Computed values

compound  symmetry  experimental value  theory  result
Li2B  R3m  -  r2SCAN+rVV10  ΔHf -0.11 eV/atom
Zn2WO4  C2/c  -  r2SCAN+U  density 6.71 g/cc; energy above the convex hull of competing phases 133 meV per atom
Si2OS3  P-4n2  -  HSE06  computed electronic band gap 3.88 eV
VMo3N  P4/nmm  -  r2SCAN  B0 253 GPa
Mg2Zr6CN7  Fm-3m  -  r2SCAN  ΔHf -1.70 eV/atom
BeSiS3  P42/mcm  -  r2SCAN  ΔHf -0.90 eV/atom
cubic Mn3Ga  Fm-3m  Mn3Ga (D0_3, Fm-3m): saturation magnetisation = 0.113 T (300 K, sputtered film on V (001)); Mn3Ga (I4/mmm): ordered moment = 2 μB (powder, for Mn, neutron diffraction)  OFR2  largest atomic magnetic moment 3.06 μB; magnetisation μ0M 0.00 T; abs(P(EF)) 97 %; FM stabilisation energy against the most favourable competing order -88 meV per magnetic atom
Zr4N3  P63/mmc  -  r2SCAN  electrical resistivity of a square nanowire 8 nm wide at room temperature (r2SCAN) 39.8 μΩ·cm
Cu2Si3B2S10  C222  -  r2SCAN  ΔHf -0.56 eV/atom
W4Re3CN2  P-6m2  -  r2SCAN  B0 383 GPa
TlIn2Pb  P4/mmm  -  r2SCAN+rVV10  density 9.55 g/cc; energy above the convex hull of competing phases 37 meV per atom; E_coh 2.66 eV/atom; DOS at the Fermi level 0.47 per eV per atom
rock-salt YbTe  -  -  HSE06  computed smallest direct gap 1.40 eV